Task: estimate the PW91 result for fluorite-type CoSi2 (Fm-3m) (+1% biaxial strain in the (001) plane).
Answer: volume per atom 13.1 A^3/atom
Measurements on unstrained CoSi2 (Fm-3m) find a volume of 12.87 Å³/atom (diffraction).

Task: estimate the PET-OMat-S (machine-learned potential) result for SbAlAs2 (P3m1, trigonal).
Answer: volume per atom 27.9 A^3/atom

Q: What does r2SCAN+D3(BJ) give for BiSbTe3 (P2_1/m, monoclinic)?
A: The volume per atom is 33.9 A^3/atom.

Q: What does PBEsol give for Ti2N2O (Cmc2_1, orthorhombic)?
A: The volume per atom is 16.2 A^3/atom.

Q: What does rev-vdW-DF2 give for K4BiSbO5 (Amm2, orthorhombic)?
A: The volume per atom is 21.7 A^3/atom.

Task: estimate the PBE+U result for LiCuCrF6 (P42nm).
Answer: volume per atom 11.3 A^3/atom

Task: estimate the LDA result for ordered Zr0.5Ti0.5Se2 (I-4m2, tetragonal) (+3% biaxial strain in the (001) plane).
Answer: volume per atom 23.6 A^3/atom
In experiments on unstrained Zr0.5Ti0.5Se2 (P2/m), the volume is 23.13 Å³/atom (diffraction).

Task: estimate the PBE result for LiOsCa2O6 (Fm-3m, cubic).
Answer: volume per atom 11.5 A^3/atom

Task: estimate the PET-OMat-S (machine-learned potential) result for SnCdTe2 (R-3m).
Answer: volume per atom 30.7 A^3/atom

Q: What does PBEsol give for TiMoS5 (Pmn21) (at 2 GPa)?
A: The volume per atom is 20.4 A^3/atom.

Task: estimate the PBE+D3(BJ) result for W3VSe8 (P3m1, trigonal).
Answer: volume per atom 19.8 A^3/atom

Q: What does PBEsol give for BiPb2NbO6 (Pmm2, orthorhombic)?
A: The volume per atom is 16.7 A^3/atom.

Q: What does MACE-MPA-0 (machine-learned potential) give for YPdScO4 (I4mm)?
A: The volume per atom is 12.7 A^3/atom.

Q: What does PBEsol give for SnSi5C3Ge3 (P3m1)?
A: The volume per atom is 15.2 A^3/atom.

Task: estimate the Tersoff (force field) result for GeSi2 (C2/m, monoclinic) (+1.5% uniaxial strain along [100]).
Answer: volume per atom 21.0 A^3/atom

Q: What does PBEsol give for Sc4HfZrO10 (Amm2, orthorhombic)?
A: The volume per atom is 13.3 A^3/atom.